GeO6SiTi (space group No. 3) by LDA (remark: doubtful: it includes the strain energy of another functional's geometry) => E_f -2.65 eV per atom
AlGaN6Sc4 (space group No. 12), +0.8% biaxial strain in the (001) plane by PBEsol => hole effective mass m_h* harmonically averaged over directions 0.428 mₑ, E_strained − E_unstrained 2.072 meV per atom, average of the two in-plane principal stresses (tension taken as positive) 3.926 GPa
rock-salt CTa (space group No. 225) by PBE => volume 11.2 Å³ per atom [experimental value: volume 11.04 Å³/atom (diffraction)]
alpha-cristobalite SiO2 (space group P41212) by PBE (remark: doubtful: it includes the strain energy of another functional's geometry) => ΔE relative to C2221 -1.18 meV per atom
ordered Ba0.5Ca0.5MnO3 (space group No. 123) by PBE (remark: not the ground state) => volume 11.4 Å³ per atom
CoNbRu2 (space group No. 123) by PBEsol (remark: without LO-TO splitting) => highest Γ-point phonon frequency 231 cm⁻¹
Al4AsP3 (space group P-43m) by PBEsol => bulk modulus B 83 GPa
CoN (space group F-43m) by PBE => volume 9.6 Å³ per atom
Cl2CoF2Ni (space group No. 65) by LDA => net magnetic moment μ 0.17 μ_B/atom
Nb2O10TaV (space group No. 81) by PBEsol => volume 13.6 Å³ per atom
hcp Co (space group No. 194) by EAM (force field) => C44 65.12 GPa [experimental value: C44 75.5 GPa (hcp, single crystal)]
AsBGaP (space group No. 160) by r²SCAN (remark: doubtful: it includes the strain energy of another functional's geometry) => E_f -0.20 eV per atom